Simulation summary

cubic TiGe (F-43m), lattice parameters set to PbGe values by GGA-PBE (remark: doubtful) => Poisson's ratio from the Hill-averaged bulk and shear moduli 0.227
cubic LiBaCl3 (Pm-3m) by GGA-PBEsol => Poisson's ratio from the Hill-averaged bulk and shear moduli 0.249, isotropic aggregate VP 4.314 km/s, transverse acoustic velocity vT in polycrystalline form 2.494 km/s, θD from the mean sound velocity 294.2 K
cubic ordered Sn0.125Si0.875 (P-43m) by r²SCAN => Poisson's ratio from the Hill-averaged bulk and shear moduli 0.220, Vickers hardness HV from an empirical formula 8.985 GPa, isotropic aggregate VP 7.426 km/s, transverse acoustic velocity vT in polycrystalline form 4.450 km/s, θD from the mean sound velocity 524.9 K
rock-salt MgS by r²SCAN => Poisson's ratio from the Hill-averaged bulk and shear moduli 0.211, isotropic aggregate VP 7.723 km/s, transverse acoustic velocity vT in polycrystalline form 4.677 km/s, θD from the mean sound velocity 592.7 K
rock-salt AgBr (Fm-3m) by GGA-PBEsol => Poisson's ratio from the Hill-averaged bulk and shear moduli 0.406, isotropic aggregate VP 3.125 km/s, transverse acoustic velocity vT in polycrystalline form 1.245 km/s, θD from the mean sound velocity 148.1 K; vs measured: Poisson's ratio = 0.399, longitudinal speed of sound = 3.06 km/s (low temperature, LA phonon velocity near zone centre), Debye temperature = 150 K
α-Sn (Fd-3m) by LDA => Poisson's ratio from the Hill-averaged bulk and shear moduli 0.281, Vickers hardness HV from an empirical formula 3.464 GPa, isotropic aggregate VP 3.603 km/s, transverse acoustic velocity vT in polycrystalline form 1.987 km/s, θD from the mean sound velocity 203.7 K; vs measured: Debye temperature = 210 K (gray, calorimetric, low-temperature limit); Sn (I41/amd): Poisson's ratio = 0.34 (298 K), Vickers hardness = 7 kgf/mm² (microhardness), longitudinal speed of sound = 3.32 km/s (polycrystal, 295 K), transverse speed of sound = 1670 m/s (298 K, rolled)
cubic GeTe (Fm-3m) by LDA => Poisson's ratio from the Hill-averaged bulk and shear moduli 0.189, isotropic aggregate VP 4.389 km/s, transverse acoustic velocity vT in polycrystalline form 2.719 km/s, θD from the mean sound velocity 301.4 K; vs measured: GeTe (R3m): Poisson's ratio = 0.27 (resonant ultrasound spectroscopy at room temperature), Debye temperature = 166 K (calorimetric, low-temperature limit); GeTe (rhombohedral, R3m): longitudinal speed of sound = 3.384 km/s (ceramic, 300 K, ultrasonic flaw detector), transverse speed of sound = 1.959 km/s (ceramic, 300 K, ultrasonic flaw detector)
rock-salt AlN by LDA => Poisson's ratio from the Hill-averaged bulk and shear moduli 0.152, isotropic aggregate VP 11.80 km/s, transverse acoustic velocity vT in polycrystalline form 7.564 km/s, θD from the mean sound velocity 1236 K; vs measured: AlN (P63mc): Poisson's ratio = 0.24 (ceramic, substrate material); AlN (hexagonal, P63mc): Debye temperature = 950 K (from elastic constants, from polycrystalline elastic constants); AlN (wurtzite, P63mc): longitudinal speed of sound = 11354 m/s, transverse speed of sound = 6333 m/s, or 6.333 km/s
GeSnO3 (Pm-3m) by GGA-PBEsol => Poisson's ratio from the Hill-averaged bulk and shear moduli 0.302, isotropic aggregate VP 6.658 km/s, transverse acoustic velocity vT in polycrystalline form 3.544 km/s, θD from the mean sound velocity 504.1 K
cubic C (Fd-3m) by GGA-PBE => Poisson's ratio from the Hill-averaged bulk and shear moduli 0.073, Vickers hardness HV from an empirical formula 78.29 GPa, isotropic aggregate VP 17.94 km/s, transverse acoustic velocity vT in polycrystalline form 12.18 km/s, θD from the mean sound velocity 2213 K; vs measured: Poisson's ratio = 0.07 (diamond, indenter), Knoop hardness = 8820 kgf/mm² (diamond, 110 g load), longitudinal speed of sound = 18.21 km/s (diamond, derived from measured elastic constants), transverse speed of sound = 12.3 km/s (diamond, derived from measured elastic constants), Debye temperature = 2230 K (diamond, low-temperature value)
cubic LuIn3 (Pm-3m) by GGA-PBEsol => Poisson's ratio from the Hill-averaged bulk and shear moduli 0.302, isotropic aggregate VP 3.305 km/s, transverse acoustic velocity vT in polycrystalline form 1.761 km/s, θD from the mean sound velocity 205.7 K; vs measured: Debye temperature = 151 K (single crystal, Grüneisen-Bloch fit to resistivity)
B2 NiAl by LDA => Poisson's ratio from the Hill-averaged bulk and shear moduli 0.303, isotropic aggregate VP 6.814 km/s, transverse acoustic velocity vT in polycrystalline form 3.624 km/s, θD from the mean sound velocity 536.2 K; vs measured: Poisson's ratio = 0.318 (ultrasonic pulse-echo)